Simulation summary

sodium bismuth sulfide (NaBiS2) [No. 43]; GGA-PBE; lattice parameter a: 8.130 angstrom; lattice parameter b: 11.80 angstrom; c lattice constant: 8.157 angstrom; density: 5.027 g/cm^3; average nearest-neighbor distance: 2.720 angstrom; minimum atomic pair distance r_min: 2.668 angstrom
Zn2PdPt [No. 47]; GGA-PBEsol; lattice parameter a: 2.847 angstrom; lattice parameter b: 3.416 angstrom; c lattice constant: 5.699 angstrom; density: 12.95 g/cm^3; average nearest-neighbor distance: 2.640 angstrom; mean Zn–neighbor distance (12 nearest neighbors): 2.710 angstrom
dicopper antimonide (Cu2Sb) [No. 129], Ag_{Cu} (12-fold site), -1.5% biaxial strain in the (001) plane, 1/16 doping; GGA-PBE; lattice parameter a: 3.972 angstrom; c lattice constant: 6.329 angstrom; average distance from the impurity site to the 12 nearest atoms: 2.783 angstrom; change in average atomic volume: 1.468 %
Ga2SeS, sheet; GGA-PBEsol; lattice parameter a: 3.681 angstrom; lattice parameter b: 9.787 angstrom; average nearest-neighbor distance: 2.396 angstrom; distance between the outermost atomic planes: 3.107 angstrom; mean Ga–neighbor distance (4 nearest neighbors): 2.428 angstrom
nickel monosilicide (NiSi) [No. 59]; r2SCAN meta-GGA (remark: doubtful: the k-mesh, or the interpolation on it, may be too coarse); lattice parameter a: 2.950 angstrom; lattice parameter b: 3.282 angstrom; vs observed: a = 3.027 Å (powder XRD, on the paper's own axes)
ordered WS0.75Se0.5Te0.75 [No. 6]; r²SCAN+rVV10; lattice parameter a: 5.975 angstrom; lattice parameter b: 3.307 angstrom; c lattice constant: 14.01 angstrom; ∠(a, c) of the conventional cell: 91.20 °
tetragonal barium peroxide [No. 139], F_{O}, doped with 10% fluorine; GGA-PBEsol; lattice parameter a: 3.767 angstrom; mean shortest interatomic distance from the doping site: 2.179 angstrom; change in average atomic volume: 2.207 %
lanthanum yttrium oxide (LaYO3) [No. 164]; GGA-PBEsol; lattice parameter a: 3.776 angstrom; c lattice constant: 11.82 angstrom; density: 6.272 g/cm^3; average nearest-neighbor distance: 2.333 angstrom; minimum atomic pair distance r_min: 2.241 angstrom
BaAlSiH [P3m1], Zn substituting for Al, under +0.5% of biaxial strain in the (0001) plane (on the ordered crystal's own axes), 1 in 9; GGA-PBE; lattice parameter a: 4.350 angstrom; c lattice constant: 5.171 angstrom; mean shortest interatomic distance from the doping site: 1.760 angstrom; change in average atomic volume: -0.286 %
FeAlBi2O6 [No. 146], Sc_{Fe}, 1/4 substitution; GGA-PBEsol (remark: not the ground state); lattice parameter a: 5.492 angstrom; c lattice constant: 13.63 angstrom; average distance from the impurity site to the 6 nearest atoms: 2.086 angstrom; change in average atomic volume: 1.207 %
Hf2CSn MAX phase [No. 194], N_{C}, doped with 12.5% nitrogen; r2SCAN meta-GGA; lattice parameter a: 3.321 angstrom; c lattice constant: 14.37 angstrom; average distance from the impurity site to the 6 nearest atoms: 2.272 angstrom; change in average atomic volume: -0.620 %
Bi2Mg2Ba [No. 164], Ge_{Bi}, 1/12 substitution; GGA-PBEsol; lattice parameter a: 4.826 angstrom; c lattice constant: 8.127 angstrom; average distance from the impurity site to the 4 nearest atoms: 2.750 angstrom; change in average atomic volume: -1.538 %
B1 titanium carbide, W_{Ti}, 1/16 substitution; GGA-PBEsol; lattice parameter a: 4.294 angstrom; average distance from the impurity site to the 6 nearest atoms: 2.140 angstrom; change in average atomic volume: 0.039 %
PbSiC2 [P3m1], Al substituting for Si (site 2 of 3), 1 in 9; r2SCAN meta-GGA; lattice parameter a: 3.398 angstrom; c lattice constant: 17.05 angstrom; average distance from the impurity site to the 4 nearest atoms: 2.094 angstrom; change in average atomic volume: 0.618 %
Pb6S5Se [No. 10], In_{Pb} (site 1 of 4), 1/12 substitution; r2SCAN meta-GGA; lattice parameter a: 7.339 angstrom; lattice parameter b: 4.231 angstrom; c lattice constant: 10.31 angstrom; average distance from the impurity site to the 6 nearest atoms: 2.801 angstrom; change in average atomic volume: -1.511 %
Ti3Sb [No. 223]; GGA-PBEsol; lattice parameter a: 5.151 angstrom; vs observed: a = 5.217 Å (A15)
IrRu3O8 [No. 10]; r2SCAN meta-GGA; lattice parameter a: 4.486 angstrom; lattice parameter b: 3.133 angstrom; c lattice constant: 8.975 angstrom; density: 8.207 g/cm^3; average nearest-neighbor distance: 1.940 angstrom; ∠(a, c) of the conventional cell: 90.03 °
alpha-lithium gallate; DFT-LDA; lattice parameter a: 2.877 angstrom; c lattice constant: 14.15 angstrom; density: 5.338 g/cm^3; average nearest-neighbor distance: 2.008 angstrom; minimum atomic pair distance r_min: 1.977 angstrom; vs observed: a = 2.911, c = 14.466 Å (powder); LiGaO2 (orthorhombic, Pna21): density 4.17 g/cm³ (single crystal)
CuAgLi2H4O4 [P2]; rev-vdW-DF2; lattice parameter a: 5.187 angstrom; lattice parameter b: 3.035 angstrom; c lattice constant: 8.370 angstrom
ordered Na0.5K0.5Cl [No. 123]; GGA-PBEsol; lattice parameter a: 4.217 angstrom; c lattice constant: 5.959 angstrom; density: 2.084 g/cm^3; average nearest-neighbor distance: 2.980 angstrom; mean Cl–neighbor distance (6 nearest neighbors): 2.981 angstrom; vs observed: Na0.5K0.5Cl (alloy, Fm-3m): density 2.0368 g/cm³ (directly measured bulk density, includes Schottky defects)
HgZnS2 [Cm]; GGA-PBE; lattice parameter a: 14.94 angstrom; lattice parameter b: 4.011 angstrom; c lattice constant: 9.696 angstrom
CdZn2O3 [P3m1], In substituting for Cd (site 2 of 2), 1 in 6; GGA-PBEsol; lattice parameter a: 3.311 angstrom; c lattice constant: 16.63 angstrom; average distance from the impurity site to the 4 nearest atoms: 2.066 angstrom; change in average atomic volume: -0.105 %
ordered In0.75Ga0.25Se0.75S0.25 [No. 156]; r²SCAN+D3(BJ); lattice parameter a: 3.913 angstrom; c lattice constant: 16.55 angstrom
GeSiO4 [Pmn21]; GGA-PBEsol; lattice parameter a: 2.781 angstrom; lattice parameter b: 8.651 angstrom; c lattice constant: 4.302 angstrom